First-principles data

crystal; space group; case; functional; remark; result; measured
L10 CoPt; -; -1% strain applied along the [001] axis; DFT (PBEsol); -; "DOS near EF (about ±0.2 eV) 1.114 states/eV per atom; average electron speed at the Fermi level 3.912 10⁵ m/s; spin polarisation near the Fermi level -61.43 %; largest local spin magnetic moment μ_spin 1.861 μ_B; energy relative to the unstrained structure 1.025 meV per atom; σ (uniaxial, tension positive) -2.374 GPa"; CoPt (P4/mmm): ordered moment 1.7 μB (for Co, on a powder)
La₃CaAu; No. 221; at the lattice parameters of Sr₃CaAu; DFT (PBEsol); -; DOS near EF (about ±0.2 eV) 2.759 states/eV per atom; -
LiRhGa₂; No. 225; -; AM05; -; "DOS near EF (about ±0.2 eV) 0.368 states/eV per atom; average electron speed at the Fermi level 8.446 10⁵ m/s"; -
ZnSc4Zr; P4/mmm; -; DFT (r2SCAN); -; "DOS near EF (about ±0.2 eV) 1.124 states/eV per atom; polarization-averaged intraband plasma energy 2.848 eV; ωp (basal plane) 3.025 eV; ωp ∥ c 2.457 eV; (ρλ)_avg over directions 17.18 10⁻¹⁶ Ω m²; in-plane ρ0 × λ (⊥ c) 16.41 10⁻¹⁶ Ω m²"; -
CaCo₂Si₂; No. 139; (001) biaxial strain, ε = -2.4%; DFT-LDA; -; "DOS near EF (about ±0.2 eV) 0.404 states/eV per atom; energy relative to the unstrained structure 14.96 meV per atom; average in-plane normal stress (+ tensile, − compressive) -7.051 GPa"; -
CrPb₂; No. 180; -; DFT (PBEsol); not the ground state; "DOS near EF (about ±0.2 eV) 0.626 states/eV per atom; spin polarisation near the Fermi level -3.58 %; largest local spin magnetic moment μ_spin 4.065 μ_B"; -
TiRh₂Al₃; No. 123; (001) biaxial strain, ε = -0.75%; DFT (PBEsol); -; "DOS near EF (about ±0.2 eV) 0.415 states/eV per atom; energy relative to the unstrained structure 0.943 meV per atom; average in-plane normal stress (+ tensile, − compressive) -1.429 GPa"; -
ScZnIn; F-43m; -; LDA+SOC; -; "DOS near EF (about ±0.2 eV) 0.246 states/eV per atom; average electron speed at the Fermi level 3.611 10⁵ m/s"; -
SrCu₂Ge; No. 166; -; SCAN; -; "DOS near EF (about ±0.2 eV) 0.305 states/eV per atom; average electron speed at the Fermi level 7.390 10⁵ m/s"; -
LaAgZn₂; No. 166; -; hybrid DFT (HSE06); -; "DOS near EF (about ±0.2 eV) 0.748 states/eV per atom; average electron speed at the Fermi level 5.115 10⁵ m/s"; -
RhCo3Al4; P4/mmm; -; SCAN; -; DOS near EF (about ±0.2 eV) 0.454 states/eV per atom; -
ordered SrZn₂In₀.₅Ga₀.₅Ge; No. 38; at the lattice parameters of Sr₂Zn₄AlGaGe₂; r²SCAN+SOC; -; DOS near EF (about ±0.2 eV) 0.224 states/eV per atom; -
AuGeAs₂; No. 12; (010) biaxial strain, ε = -0.75%; DFT-LDA; -; "DOS near EF (about ±0.2 eV) 0.323 states/eV per atom; average electron speed at the Fermi level 9.112 10⁵ m/s"; -
LuZnAl; Imma; on the lattice of LaZnAl; hybrid DFT (HSE06); doubtful: the average over energy may be far from the value at the Fermi level itself, and can even change the other way; DOS near EF (about ±0.2 eV) 0.556 states/eV per atom; -
TaAgNiCu; No. 119; at the lattice parameters of TaRhNiCu; DFT (r2SCAN); -; "DOS near EF (about ±0.2 eV) 0.676 states/eV per atom; average electron speed at the Fermi level 2.518 10⁵ m/s; spin polarisation near the Fermi level -17.46 %; largest local spin magnetic moment μ_spin 0.277 μ_B; polarization-averaged intraband plasma energy 3.399 eV; ωp (basal plane) 3.723 eV"; -
Hf₂TaSe₄Te₂; No. 156; uniaxial ε_[11̄00] = +1%, ε⊥ = 0; r²SCAN+D3(BJ)-ATM; -; "DOS near EF (about ±0.2 eV) 0.352 states/eV per atom; energy relative to the unstrained structure 0.895 meV per atom; σ (uniaxial, tension positive) 1.084 GPa"; -